Computed values

Zr2Ti2PbGa (space group I4mm) by DFT-PBEsol => net magnetization 0.18 μB per atom
Zr3Se2S (space group #155) by PET-OMAD-S (machine-learned potential) => average volume per atom 18.7 Å^3/atom
Hf2MoSiC4 (space group #156), ε_[1-100] = +1.5%, uniaxial by PET-OMAD-S (machine-learned potential) => lowest optical phonon frequency at Γ (imaginary shown as negative) 48.14 1/cm
palmierite-type Ba3Nb2O8 (space group R-3m), -2% biaxial strain in the (10-10) plane by DFT-PBEsol => average volume per atom 16.7 Å^3/atom; vs experiment: unstrained Ba3Nb2O8 (R-3m): volume = 17.29 Å³/atom (diffraction)